half-Heusler BiPtY by PBE → calculated density 10.70 g/cc, average nearest-neighbor distance ⟨d<sub>NN</sub>⟩ 2.918 Å, a-axis length 6.739 Å, average distance from the Pt site to its 8 nearest neighbors 2.918 Å [experiment: a = 6.65 Å (half-Heusler, powder X-ray diffraction)]
TiYSc2O6 [R32] by r²SCAN → calculated density 4.373 g/cc, average nearest-neighbor distance ⟨d<sub>NN</sub>⟩ 2.012 Å, a-axis length 5.548 Å, c 13.79 Å, average distance from the Ti site to its 3 nearest neighbors 1.940 Å